DFT results

LiTiRhSi in F-43m, #216 by mTASK (remark: doubtful) → hole effective mass (harmonic mean over directions) 0.846 m₀
Ba2HfOS3 in Immm, #71 by PBEsol (remark: without LO-TO splitting) → highest-frequency Γ mode without LO–TO splitting 395 1/cm
Na2CuAsS4 in I-42m, #121, at the lattice parameters of Na2CuSbS4 by evGW0@r2SCAN → computed E_gap 1.9 eV
MnAl2Si in P63/mmc by r2SCAN → atomic volume 14 Å^3/atom
Ca3Sc2O6 in I4/mmm, #139 by HSE06 → m_e* 1.42 m₀
K2TaBiO6 in Fm-3m, #225 by LDA → Debye temperature derived from elastic moduli 541.3 K
Ca2SSe in R-3m, #166, uniaxial strain ∥ [0001]: +0.75% by PBEsol on HSE06 bands+SOC → directionally averaged electron mobility at room temperature 69.54 cm² V⁻¹ s⁻¹, electron mobility μ_e in the loading direction at room temperature 69.20 cm² V⁻¹ s⁻¹, electron mobility μ_e at room temperature averaged over directions normal to the stress axis 69.71 cm² V⁻¹ s⁻¹, hole mobility μ_h at room temperature (averaged over directions) 38.17 cm² V⁻¹ s⁻¹, hole mobility along the stress direction at room temperature 24.82 cm² V⁻¹ s⁻¹, average hole mobility perpendicular to the stress at room temperature 44.85 cm² V⁻¹ s⁻¹
Ca2Mg2PAsI2 in P2/m, #10 by LDA (remark: doubtful: the cell and its end members may not have kept one structure) → alloy formation enthalpy from the P2/m parent compounds Ca4PAsI2 and Mg4PAsI2 2.240 meV/atom
NbRhIr2 in P4/mmm by PBEsol → electronic DOS in a window of about ±0.2 eV centered on the Fermi energy 0.417 states/eV per atom, average Fermi velocity 6.121 10⁵ m/s, G_VRH 202.7 GPa, modulus of elasticity (Hill average) 503.4 GPa, elastic constant C11 533.6 GPa, elastic constant C12 210.9 GPa
orthorhombic HgO, -2% biaxial strain parallel to (001) by LDA (VWN) → computed E_gap 1.3 eV [experiment: unstrained HgO (Pnma): band gap = 2.19 eV (photoconductivity)]
TaFePtPd in I-4m2 by PBEsol → lowest ω_opt(Γ) (< 0 if imaginary) 120.2 1/cm
HfPd in Cmcm, #63 by PBEsol → electronic DOS in a window of about ±0.2 eV centered on the Fermi energy 0.668 states/eV per atom, average Fermi velocity 3.160 10⁵ m/s
InNiSn in P42/mmc by PBEsol → atomic volume 20 Å^3/atom
MgZnSe2 in R3m, +3% biaxial strain in the (0001) plane, other dimensions held by PET-OMat-S (machine-learned potential) → strain energy per atom 15.43 meV/atom, mean in-plane stress σ_∥ (positive = tensile) 3.050 GPa
Cs2PbBr6 in Fm-3m, #225, at the lattice parameters of Cs2TiBr6 by r2SCAN+rVV10 → computed E_g^dir 0.276 eV
La3NOS2 in C2/m by PBEsol → lowest ω_opt(Γ) (< 0 if imaginary) 62.68 1/cm, average ε_∞ 6.358, isotropically averaged refractive index n(λ → ∞) 2.522
TiAu3In2 in P4/mmm by MACE-MPA-0 (machine-learned potential) → atomic volume 20 Å^3/atom
MgTaNi2 in Fm-3m, #225 by LDA → lowest ω_opt(Γ) (< 0 if imaginary) 122.7 1/cm
Li2TaNbO4 in P-3m1, #164, 2:2 superlattice by r2SCAN → hole effective mass (harmonic mean over directions) 0.850 m₀
Zn2SeTe in I-42d by PBEsol → computed E_g^dir 1.151 eV [experiment: ZnSe0.5Te0.5 (alloy, F-43m): band gap = 2.3 eV]
Ga2Al3N5 in R3m, #160 by PET-OMAD-S (machine-learned potential) (remark: without LO-TO splitting) → highest-frequency Γ mode without LO–TO splitting 811 1/cm
In3GaP3As in Cm, -1.2% biaxial strain in the (001) plane by LDA → computed E_g^dir 0.166 eV
HfNbCr4 in F-43m, #216 by MS-B86bl → atomic volume 14 Å^3/atom
Nb2Pd3 in Immm, #71, uniaxial strain ∥ [010]: -3% by r2SCAN → lowest ω_opt(Γ) (< 0 if imaginary) 92.13 1/cm
CuIn4Sb4S in R3m, #160 by r2SCAN → electronic DOS in a window of about ±0.2 eV centered on the Fermi energy 0.502 states/eV per atom
AlN in Fm-3m, #225, -3.6% (001) biaxial strain, out-of-plane dimension fixed by HSE06 → computed E_g^dir 8.259 eV [experiment: AlN (F-43m): smallest direct gap = 5.93 eV (film, spectroscopic ellipsometry)]
Cs2Be2Br3Cl3 in P1, #1 by optPBE-vdW → m_e* 0.38 m₀
Cs3LuBrCl5 in P1 by PBEsol+D3 (remark: doubtful) → hole effective mass (harmonic mean over directions) 3.518 m₀
MgNi2Al in P6_3/mmc, #194 by PBEsol (remark: without LO-TO splitting) → highest-frequency Γ mode without LO–TO splitting 359 1/cm
Au5Ag in Cmmm, #65, uniaxial strain ∥ [010]: +1% by LDA → electronic DOS in a window of about ±0.2 eV centered on the Fermi energy 0.278 states/eV per atom
ZrIr2Cu in P4/mmm, #123 by r2SCAN → computed E_gap 0.0 eV
Hf6CuAg5 in Cmm2, #35 by r2SCAN+rVV10 → atomic volume 19 Å^3/atom